DFT results

CsF4V in P-62m; PBEsol; mean atomic volume 17.3 Å³ per atom
NbRu4TaTi2 in P4/mmm, substitutional Hf impurity at the Ti site (site 1 of 2), Hf doping level: 12.5%; r2SCAN; density of electronic states g(E) within roughly 0.4 eV on either side of the Fermi level 0.736 states/eV per atom
Heusler GaLiPd2 (110) surface in Fm-3m, 4.2 Å thick layer; PBEsol; work function 4.22 eV
Sb2Se3 in Pnma; LDA; hole effective mass (harmonic mean over directions) 0.401 m_0
rhombohedral BaO3Ti; PBEsol; unit-cell parameter a 5.658 angstrom; lattice parameter c 6.956 angstrom; density 6.024 g/cm³; ⟨d_NN⟩ 2.061 angstrom; mean bond length at the Ba site for 12-fold coordination 2.834 angstrom; vs measured: a = 5.657, c = 6.957 Å (diffraction); BaO3Ti (P4mm): density 5.9 g/cm³ (single crystal, given as specific gravity)
BO4Sb (100) surface in I-4, 12.0 Å thick layer; HSE06@PBE; calculated energy band gap 4.17 eV
BInP2 (11-20) surface in R3m, 3.6 Å thick layer; PBEsol; ⟨d_NN⟩ 2.036 angstrom; z_max − z_min of the slab's atomic positions 2.687 angstrom; separation of the closest pair of atoms 1.864 angstrom
CaFe2O12Si4 in C2, substitutional N impurity at the O site (site 5 of 6), substitution level 1/24; r2SCAN+rVV10 (remark: not the ground state; doubtful: it includes the strain energy of another functional's geometry); energy of substitution 4.63 eV
Co2Nb2NiPtSi4 in C222; PBE (remark: doubtful: it includes the strain energy of another functional's geometry); formation energy per atom -0.49 eV atom⁻¹
AgO in P42/mmc, neutral H interstitial, 32-atom cell; r2SCAN; density of electronic states g(E) within roughly 0.4 eV on either side of the Fermi level 0.445 states/eV per atom
Ga2SSe in R3m, 2D form, 1 layer thick; LDA (remark: doubtful); EA 4.33 eV
Mo2Ta (001) surface in Cmcm, 6.7 Å thick layer; PBEsol (remark: doubtful); density of electronic states g(E) within roughly 0.2 eV on either side of the Fermi level 1.101 states/eV per atom